Task: estimate the GGA-PBEsol result for tetragonal Sn3CGe2 (P-4m2).
Answer: DOS near EF (about ±0.4 eV) 0.170 states/eV per atom

Q: What does r²SCAN+D3(BJ)-ATM give for monoclinic C12H16CdN2Se8 (C2/m)?
A: The electron effective mass is 1.34 m₀.

Q: What does optB88-vdW give for cubic TaMo2 (Fd-3m)?
A: The volume per atom is 17.1 Å3/atom.

Task: estimate the vdW-DF3-opt2 result for CrW3C2N2 (P-6m2).
Answer: DOS near EF (about ±0.2 eV) 0.364 states/eV per atom

Task: estimate the MVS result for orthorhombic Be2CuScTe4 (Aem2).
Answer: electron effective mass 1.08 m₀

Q: What does optB88-vdW give for SrMn2Te3 (P-3m1) (remark: not the ground state)?
A: The volume per atom is 28.9 Å3/atom.

Task: estimate the r²SCAN result for TiW4 (I4/m).
Answer: C33 464.8 GPa, C44 100.2 GPa, ν_VRH 0.316, polycrystalline longitudinal elastic wave velocity vl 5.036 km/s, shear sound speed (polycrystalline) 2.612 km/s and θD from elastic constants 346.6 K

Task: estimate the optB88-vdW result for monoclinic Co2Pt5Ni3 (C2/m).
Answer: DOS near EF (about ±0.2 eV) 1.283 states/eV per atom, near-EF spin polarization -56.01 % and largest local spin magnetic moment μ_spin 1.831 Bohr magnetons

Q: What does optB86b-vdW give for rhombohedral Nb6Au7 (R-3m) (remark: doubtful: it includes the strain energy of another functional's geometry)?
A: The enthalpy of formation is 0.11 eV/atom.

Q: What does HSE give for triclinic InCrBF6 (P1) (magnetic ordering: UUD)?
A: The theoretical band gap is 3.72 eV.

Task: estimate the HSE result for In2Sb2Se3Te3 (Imm2).
Answer: DOS near EF (about ±0.2 eV) 0.367 states/eV per atom

Task: estimate the MACE-MPA-0 (machine-learned potential) result for rhombohedral CoNiCl6 (R-3m) (remark: doubtful: it includes the strain energy of another functional's geometry).
Answer: ΔE relative to the P-31m configuration -2.508 meV atom⁻¹

Task: estimate the GGA-PBEsol result for Hf2TiN (Cmmm) (on the lattice of Hf2ZrN).
Answer: DOS near EF (about ±0.2 eV) 0.618 states/eV per atom, Fermi velocity averaged over the Fermi surface 2.934 10⁵ m/s, GH 31.64 GPa, E_Hill 86.38 GPa, ν_VRH 0.365 and polycrystalline longitudinal elastic wave velocity vl 3.835 km/s

Task: estimate the PBEsol+SOC result for tetragonal Ce2Pt4ZnSn3 (P-4m2).
Answer: total magnetic moment per atom 0.15 μB per atom

Q: What does r²SCAN give for pre-perovskite PbTiO3 (pressure: 5 GPa)?
A: The unit cell dimension a is 12.07 Å, the c lattice constant is 3.780 Å, the ρ is 7.308 g/cc, the average nearest-neighbor distance is 1.910 Å, the distance from oxygen to the closest atom in its first coordination shell is 1.770 Å and the longest O bond length in the first coordination shell is 1.947 Å.
Experimentally, PbTiO3 (tetragonal, P4mm) at ambient pressure has a density of 7.94 g/cm³ (calculated from crystal structure). Experimentally, PbTiO3 (I4/m) at ambient pressure has a = 12.385, c = 3.82 Å (293 K, diffraction).

Task: estimate the rev-vdW-DF2 result for monoclinic Zr3SSe5 (Cm).
Answer: theoretical band gap 0.27 eV